Computed values

Q: What does rVV10 give for SiS2 in P21/c?
A: The volume per atom is 23.1 Å³ per atom.
When SiS2 (I-42d) is measured, the volume is 21.34 Å³/atom (diffraction).